Compound; Space group; System; Method; Result; experimental value
Mo2V2STe7; P3m1; -; LDA; "density of states within about 0.4 eV of the Fermi level 0.478 states/eV per atom; spin polarisation near the Fermi level -9.10 %; largest spin moment on one atom 0.796 μB"; -
Sc3In2Te6; C2/m; -; HSE06; density of states within about 0.4 eV of the Fermi level 0.221 states/eV per atom; -
CoNiAuCuN; Pmmm, #47; -; LDA; "density of states within about 0.4 eV of the Fermi level 0.830 states/eV per atom; spin polarisation near the Fermi level -37.09 %; largest spin moment on one atom 1.019 μB"; -
In6P2As3Sb; P2/m; -; r²SCAN; "density of states within about 0.4 eV of the Fermi level 0.424 states/eV per atom; shear modulus (Hill average) 31.96 GPa; Young's modulus (Hill average) 83.43 GPa; Poisson's ratio (Hill average) 0.305; longitudinal speed of sound in a polycrystal 4.166 km/s; transverse speed of sound in a polycrystal 2.205 km/s"; -
PuReB2; Pnma, #62; -; LDA; "density of states within about 0.4 eV of the Fermi level 1.450 states/eV per atom; largest spin moment on one atom 3.892 μB"; -
Hf2VN3; P-3m1; neutral N vacancy (next to 6 Hf), 24-atom cell; r²SCAN; "density of states within about 0.4 eV of the Fermi level 0.479 states/eV per atom; spin polarisation near the Fermi level 48.93 %; net spin moment of the cell 7.738 μB; largest spin moment on one atom 1.812 μB"; -
SrCaGaSi; Amm2, #38; neutral Si(Ga), 28-site supercell; r2SCAN+SOC; density of states within about 0.4 eV of the Fermi level 0.331 states/eV per atom; -
SrRu2BGe2; P4/mmm; neutral Sr vacancy, 24-atom cell; TASK; density of states within about 0.4 eV of the Fermi level 0.184 states/eV per atom; -
Ta10Ga6C; P-31m, #162; Pb(Ga), site fraction 1/12; HSE12s; density of states within about 0.4 eV of the Fermi level 0.358 states/eV per atom; -
LaPtAs; P6_3/mmc, #194; -; HISS; density of states within about 0.4 eV of the Fermi level 0.208 states/eV per atom; -
RuCo2Ni3Al6; Pmm2, #25; -; PBEsol; "density of states within about 0.4 eV of the Fermi level 0.460 states/eV per atom; spin polarisation near the Fermi level 0.45 %"; -
CaCo6Sb4; P-6m2, #187; -; PBEsol; "density of states within about 0.4 eV of the Fermi level 0.824 states/eV per atom; spin polarisation near the Fermi level -5.94 %; largest spin moment on one atom 0.205 μB"; -
Ag3Mn3VSe8; R-3m; -; PBEsol; "density of states within about 0.4 eV of the Fermi level 0.484 states/eV per atom; spin polarisation near the Fermi level 45.39 %; largest spin moment on one atom 3.645 μB"; -
CaZnIn; P31m, #157; -; r2SCAN+rVV10; density of states within about 0.4 eV of the Fermi level 0.545 states/eV per atom; -
MgCuAgZn6; Cm, #8; -; HSE06; density of states within about 0.4 eV of the Fermi level 0.224 states/eV per atom; -
B1 indium monophosphide; -; S(P), site fraction 1/16; HSE06; density of states within about 0.4 eV of the Fermi level 0.343 states/eV per atom; -
VSiTe; P4/nmm, #129; -; optB88-vdW; density of states within about 0.4 eV of the Fermi level 0.607 states/eV per atom; -
Sr2Mn3As2O2; C2/m, #12; P(As), site fraction 1/8; r²SCAN; "density of states within about 0.4 eV of the Fermi level 0.334 states/eV per atom; spin polarisation near the Fermi level -16.54 %; net spin moment of the cell 55.06 μB; largest spin moment on one atom 4.262 μB"; -
Sr3Ag2Zn2P4; P-3m1; Te substituting for P (3-fold site), 1 in 12; vdW-DF2; density of states within about 0.4 eV of the Fermi level 0.219 states/eV per atom; -
AuAg3; Pnma, #62; Hg(Au), site fraction 1/8; rMS-RPBEl; density of states within about 0.4 eV of the Fermi level 0.258 states/eV per atom; -
Ti2FeCoSb2; P-4m2, #115; neutral V(Fe), 24-site supercell; PBEsol; "density of states within about 0.4 eV of the Fermi level 0.856 states/eV per atom; spin polarisation near the Fermi level -15.59 %; net spin moment of the cell 1.573 μB; largest spin moment on one atom 0.823 μB"; -
A15 V3Pt; -; Cd(Pt), site fraction 1/8; r²SCAN; density of states within about 0.4 eV of the Fermi level 1.135 states/eV per atom; -
TaW5Mo2; Pbam, #55; -; WC; density of states within about 0.4 eV of the Fermi level 0.464 states/eV per atom; -
Cr2Fe; Fmmm; -; SCAN+rVV10; "density of states within about 0.4 eV of the Fermi level 0.714 states/eV per atom; spin polarisation near the Fermi level 13.27 %; largest spin moment on one atom 2.331 μB"; -
A15 Cr3Rh; Pm-3n, #223; Hf(Rh), Hf doping level: 12.5%; PBEsol; "density of states within about 0.4 eV of the Fermi level 1.319 states/eV per atom; spin polarisation near the Fermi level 0.72 %"; -
Sr3Pd3Si; P-1, #2; neutral V(Pd) (next to 2 Pd), 28-site supercell; r2SCAN+D3(BJ)-ATM; density of states within about 0.4 eV of the Fermi level 0.474 states/eV per atom; -
B5N4As; I-4m2, #119; -; SG4; density of states within about 0.4 eV of the Fermi level 0.073 states/eV per atom; -
Ba2AgIn7; C222, #21; Sn(In) (site 1 of 5), site fraction 1/21; PBEsol; density of states within about 0.4 eV of the Fermi level 0.364 states/eV per atom; -
CsCl-type iron monoaluminide; -; -; PBEsol; "density of states within about 0.4 eV of the Fermi level 1.161 states/eV per atom; spin polarisation near the Fermi level -57.81 %; largest spin moment on one atom 0.706 μB"; ordered moment 0 μB (for Fe)
Ti3WCu2; P4/mmm, #123; -; HSE06; "density of states within about 0.4 eV of the Fermi level 0.832 states/eV per atom; shear modulus (Hill average) 47.34 GPa; Young's modulus (Hill average) 128.3 GPa; elastic constant C11 210.9 GPa; elastic constant C12 122.2 GPa; elastic constant C13 127.7 GPa"; -
YCo2Zn; R3m, #160; neutral V(Zn), 32-site supercell; r²SCAN; "density of states within about 0.4 eV of the Fermi level 0.496 states/eV per atom; spin polarisation near the Fermi level 1.46 %; net spin moment of the cell 22.38 μB; largest spin moment on one atom 1.786 μB"; -
Co2PtCu5; Cmmm, #65; -; PBEsol; "density of states within about 0.4 eV of the Fermi level 0.917 states/eV per atom; spin polarisation near the Fermi level -64.22 %; largest spin moment on one atom 1.628 μB"; -